First-principles data

crystal  symmetry  case  method  result  experiment
zircon (ZrSiO₄)  -  V_Si⁰, Si-rich conditions  DFT-r2SCAN  defect formation energy 13.54 eV  -
TbCd₃  P6₃/mmc  (101̄0) slab  DFT-r2SCAN  work function 4.04 eV  -
Zr₁₅TaO₃₂  I222  (111) slab  DFT-r2SCAN  surface energy 1.26 J/m²  -
MnFe6Ga6  R-3m  -  DFT-r2SCAN  mean surface energy of the equilibrium shape 1.40 J/m²; share of the equilibrium shape on its main form of face 40 %; flatness of the equilibrium shape 1; elongation of the equilibrium shape 1.06; sphericity of the equilibrium shape 0.94; formation energy of a 5 nm particle 0.092 eV per atom  -
ZnGaPS  R3m  -  DFT-r2SCAN  volume 20.0 Å³ per atom  -
PbBi₁₂O₂₀  I23  -  DFT-r2SCAN  energy of formation -1.25 eV per atom  -
SrPt₃Cu₂  P6/mmm  (112̄0) slab  DFT-r2SCAN  work function 4.18 eV  -
gallium monoarsenide  -  -  r2SCAN+rVV10  volume 22.5 Å³ per atom  volume 22.59 Å³/atom (diffraction)
perovskite strontium ferrate(IV)  -  (100) slab  DFT-r2SCAN  adsorption energy of whole NH3 in r2SCAN -0.93 eV  -
Y₂Ir  Pnma  -  DFT-r2SCAN  bulk modulus 75 GPa  -
Sc₃Zr₂Sb₃  P6₃/mcm  (101̄0) slab  DFT-r2SCAN  work function 4.02 eV  -
Ca₂CrNbO₆  P2₁/c  -  DFT-PBEsol  bulk modulus 182 GPa  -